Compound; Space group; Case; Theory; Remark; Result; observed
BaCd2CTe; P3m1; -; HSE06; -; calculated band gap 0.6 eV; -
ThCr2Si2-type BaRu₂As₂; -; Si_As defect, 1 out of 10; r²SCAN; doubtful: it includes the strain energy of another functional's geometry; substitution energy 0.3 eV; -
anhydrite (calcium sulphate); Cmcm, No. 63; (0 0 1) face, d_slab = 3.5 Å; r²SCAN; -; surface energy 0.5 J/m²; -
CdBeSeTe; P3m1, No. 156; I_Se defect, 1 out of 9; GGA-PBE; doubtful; substitution energy 1.8 eV; -
ilmenite-type magnesium metagermanate; -; -; LDA; -; calculated band gap 4.2 eV; MgGeO3 (Pbca): optical gap 5.68 eV (polycrystal, 295 K, diffuse reflectance)
SrLaGaO4; I4mm; Zn substituting for Ga, 1 in 5; GGA-PBEsol; -; "net spin moment of the cell 0.972 μB; largest spin moment on one atom 0.144 μB"; -
w-aluminum nitride; -; neutral V_N defect, biaxially strained by -0.5% in the (0001) plane, supercell of 36 atoms, nitrogen-rich; GGA-PBEsol; doubtful; formation energy 6.1 eV; -
CoTi; Pm-3m; -; GGA-PBEsol; -; "density of states within about 0.2 eV of the Fermi level 1.172 states/eV per atom; mean Fermi velocity 3.252 10⁵ m/s"; -
CdZnO₂; P3m1, No. 156; neutral V_Zn defect (site 3 of 3), pure-element reservoirs, 36-atom supercell; GGA-PBE; -; formation energy 5.0 eV; -
Co3NiSi2; P21/m; (010) surface, 3.7 Å film; PET-OMat-S (machine-learned potential); -; surface energy 2.1 J/m²; -
In2GaAlSb4; P1; neutral Al vacancy, 32-atom cell, from the pure elements; GGA-PBE; -; formation energy 2.3 eV; -
hexagonal diamond Sn; P63/mmc; (10-10) surface, 8.0 Å film, hydrogen-capped; GGA-PBEsol; -; ionization potential 4.5 eV; -
Ge₂CO₂; I4̄m2, No. 119; neutral V_Ge defect, cell size N_atoms = 25; PBE+D3(BJ); -; "mean outward shift of the defect site's first shell of neighbours -0.034 Å; largest shift of a host atom 0.736 Å"; -
potassium aluminum tetrafluoride; I4̄m2, No. 119; (1 0 0) face, d_slab = 11.0 Å; LDA; -; ionization potential 9.1 eV; -
TaNbC; P3m1, No. 156; Cr_Nb defect, 1 out of 9; GGA-PBE; -; density of states within about 0.4 eV of the Fermi level 0.407 states/eV per atom; -
Ti₈Mn₄BeOs₃; Pm3̄m, No. 221; -; GGA-PBE; -; net magnetic moment 0.1 μB per atom; -
tungsten monoboride; C2/c, No. 15; neutral Oᵢ defect, cell size N_atoms = 32; GGA-PBE; -; density of states within about 0.4 eV of the Fermi level 0.310 states/eV per atom; -
molybdenum monocarbide; -; (101̄0) surface slab, with a thickness of about 8 Å; GGA-PBE; -; work function 4.8 eV; -
indium sesquioxide; R3m, No. 160; neutral V_O defect (site 3 of 3), O-rich case, periodic cell with 35 atoms; r²SCAN; -; formation energy 3.9 eV; -
IrSi; -; (100) film, about 8 Å thick, with C for the outermost Si; optB86b-vdW; -; work function 5.5 eV; -
Ga3PAs2; Imm2; (100) surface, 3.9 Å film; GGA-PBEsol; -; "mean distance to the nearest neighbour 2.336 Å; distance between the film's outermost nuclei 2.577 Å; shortest distance between two atoms 2.288 Å"; -
BiSb₃Se₃Te₃; Cm, No. 8; 2D slab, 1L; LDA; doubtful; electron affinity 4.4 eV; -
trigonal LN; -; (112̄0) face, d_slab = 10.3 Å; HSE06@PBE; -; ionization potential 8.1 eV; -
IrPdSi₂; Pmn2₁, No. 31; -; r²SCAN; -; density of states within about 0.4 eV of the Fermi level 0.173 states/eV per atom; -
B19 MoPt; -; (0 0 1) face, d_slab = 19.7 Å; GGA-PBE; -; density of states within about 0.2 eV of the Fermi level 0.797 states/eV per atom; -
NbPS; Immm, No. 71; (0 0 1) face, d_slab = 12.0 Å; LDA; -; density of states within about 0.2 eV of the Fermi level 0.328 states/eV per atom; -
SnGeBi₄Te₈; Cm, No. 8; 2D slab, 1L; r2SCAN+D3(BJ); -; calculated smallest direct gap 0.632 eV; -
SnGeSi₄; Cm, No. 8; (0 1 0) face, H-capped slab of thickness 6.0 Å; HSE06; -; calculated band gap 2.2 eV; -
orthorhombic platinum silicide; Pnma, No. 62; (0 0 1) face, d_slab = 11.8 Å; GGA-PBE; doubtful: it includes the strain energy of another functional's geometry; surface energy 1.4 J/m²; -
Cd₂SeTe; R3m, No. 160; (112̄0) face, d_slab = 8.9 Å; GGA-PBE; -; ionization potential 5.5 eV; -
Mo₄S₅Se₃; P3m1, No. 156; W_Mo defect (site 1 of 4), 1 out of 12; PET-OMat-S+D3(BJ) (machine-learned potential); -; substitution energy 0.3 eV; -
Si₃Ge₃N₈; R3̄m, No. 166; -; PET-OMAD-S (machine-learned potential); -; volume 9 Å³ per atom; -